crystal	space group	system	functional	remark	top optical phonon [cm⁻¹]	expt.
Zr2Zn3Ga	Pmm2	-	SevenNet-0 (machine-learned potential)	without LO-TO splitting	228	-
CsCl-type HfRh	-	-	GGA-PBEsol	without LO-TO splitting	148	-
HfNi	P4/nmm, tetragonal	-	HSE	without LO-TO splitting	176	-
V2Os3	I4/mmm	-	HSE	without LO-TO splitting	356	-
LaCaNi4In2	P-6m2	-	HSE	without LO-TO splitting	217	-
Li2Cu	I4/mmm, tetragonal	-	HSE12s	without LO-TO splitting	328	-
W5Mo4	I4/mmm, tetragonal	biaxially strained by -3% in the (100) plane	EAM (force field)	without LO-TO splitting	259	-
Ga5PAsSb3	R3m, rhombohedral	biaxially strained by +1.6% in the (10-10) plane	GGA-PBEsol	without LO-TO splitting	328	-
Sc2TiZnC	P4/mmm, tetragonal	-	r²SCAN	without LO-TO splitting	550	-
OsNO2F6	Cmmm	at 6 GPa	r2SCAN+D3(BJ)	without LO-TO splitting	2465	-
NaInS2	R3m	-	GGA-PBEsol	without LO-TO splitting	285	NaInS2 (rhombohedral layered, R-3m): highest zone-centre phonon 293 cm⁻¹ (film, 300 K, Raman)
BaMgHfSe4	P4/nbm, tetragonal	-	PET-OMAD-S+D3(BJ) (machine-learned potential)	without LO-TO splitting	337	-
TaPd3	Pmmn	-	r²SCAN	without LO-TO splitting	225	-
TiNbCuAl3	R3m, rhombohedral	-	PET-OMAD-S (machine-learned potential)	without LO-TO splitting	525	-
Sc3As2S	P-3m1	+1.2% biaxial strain in the (0001) plane	PET-OMAD-S (machine-learned potential)	without LO-TO splitting	303	-
Co2Si	P-62m, hexagonal	-	r²SCAN	without LO-TO splitting	525	-
NaRbSe	P4/nmm	-	GGA-PBEsol	without LO-TO splitting	200	-
ZrGe	Cmcm	+3% biaxial strain in the (001) plane	HSE	without LO-TO splitting	248	-
Mg2GeSe4	Fd-3m, cubic	under 1.5 GPa pressure	PET-OMAD-S (machine-learned potential)	without LO-TO splitting	302	-
TiNb3B4	Cm	-	PET-OMat-S (machine-learned potential)	without LO-TO splitting	642	-
Ta3Ir	Pm-3n, cubic	-	LDA	without LO-TO splitting	269	-
Kr	P63/mmc, hexagonal	under 1 GPa pressure	vdW-DF3-opt1	without LO-TO splitting	83	-
alpha-quartz SiO2	-	under 4.5 GPa pressure	PET-OMAD-S (machine-learned potential)	without LO-TO splitting	1113	SiO2 (P3221) at ambient pressure: highest zone-centre phonon 1157 cm⁻¹ (1.5 K, infrared reflectivity fit)
La3CuGe3	Imm2, orthorhombic	biaxially strained by -3% in the (001) plane	MACE-MPA-0 (machine-learned potential)	without LO-TO splitting	214	-
TlPS2Se2	P1, triclinic	lattice parameters set to InPS2Se2 values	GGA-PBEsol	without LO-TO splitting	523	-
Pb5SnS4Se2	P-3m1, trigonal	biaxially strained by +1.2% in the (11-20) plane	r²SCAN	without LO-TO splitting	225	-
CaNiSe2	Cmcm, orthorhombic	-	HSE	without LO-TO splitting	315	-
Fe7Pd	Im-3m, cubic	-	SevenNet-0 (machine-learned potential)	without LO-TO splitting	333	-
Ti2GaN	R-3m, rhombohedral	-	LDA	without LO-TO splitting	631	-
alpha-AuTi3	Pm-3m	-	HISS	without LO-TO splitting	255	-
Sr2AgCd	Amm2, orthorhombic	-	GGA-PBEsol	without LO-TO splitting	125	-
ZrTi3Si4	Pm, monoclinic	-	SevenNet-l3i5 (machine-learned potential)	without LO-TO splitting	429	-